With PBEsol, we obtain for MgCd2ZnO4 (space group Amm2) a volume of 14.6 Å³ per atom.
Calculations on tetragonal La4Mn3FeSi4 (lanthanum manganese iron silicide) (space group I-42m, #121) with PBEsol yield a volume of 19.6 Å³ per atom.
With PBE, we obtain for 3C-GaP a volume of 20.8 Å³ per atom. In experiments on GaP (F-43m), the volume is 20.24 Å³/atom (diffraction).
With rigid-ion Morse (force field), we obtain for orthorhombic Ba2ZrTiO6 (barium zirconium titanium oxide) (space group Amm2, #38) (remark: doubtful) a volume of 13.8 Å³ per atom.
With r2SCAN, we obtain for chalcopyrite CuAlSe2 (space group I-42d) a volume of 21.6 Å³ per atom. Experiment gives CuAlSe2 (I-42d) a volume of 21.54 Å³/atom (diffraction).
Calculations on TiNb5Cr2C4 (space group Pm) with PET-OMat-S (machine-learned potential) yield a volume of 13.0 Å³ per atom.
With PBE, we obtain for cubic Mg2Si (magnesium silicide) (space group Fm-3m, #225) a volume of 21.4 Å³ per atom. In experiments on it, the volume is 21.34 Å³/atom (diffraction).
Calculations on cubic intermetallic Co3Mn (space group Pm-3m, #221) with PET-OMat-S (machine-learned potential) yield a volume of 10.3 Å³ per atom.
With PBE+D3(BJ), we obtain for monoclinic ZrSnSe4 (zirconium tin selenide) (space group P2/m, #10) a volume of 25.2 Å³ per atom.
Calculations on monoclinic Bi4Se5Te (space group C2/m, #12) with PET-OMat-S+D3(BJ) (machine-learned potential) yield a volume of 29.3 Å³ per atom.
Calculations on monoclinic Sr2SbVO6 (space group Pm, #6) with PET-OMat-S (machine-learned potential) yield a volume of 16.2 Å³ per atom.
With PBEsol, we obtain for orthorhombic intermetallic EuAg4Au (space group Cmmm, #65) a volume of 20.3 Å³ per atom.
Calculations on monoclinic WMoSSe3 (space group Cm, #8) with PBE+D3(BJ) yield a volume of 19.1 Å³ per atom.
With SevenNet-0 (machine-learned potential), we obtain for CuNbO3 (space group R-3c) a volume of 11.5 Å³ per atom. As measured, CuNbO3 (C2/m) has a volume of 13.54 Å³/atom (diffraction).
With SevenNet-0 (machine-learned potential), we obtain for monoclinic Li2GaAlO4 (lithium gallium aluminum oxide) (space group C2/m, #12) a volume of 8.7 Å³ per atom.
Calculations on half-Heusler MgPtSb with PET-OMAD-S (machine-learned potential) yield a volume of 20.6 Å³ per atom.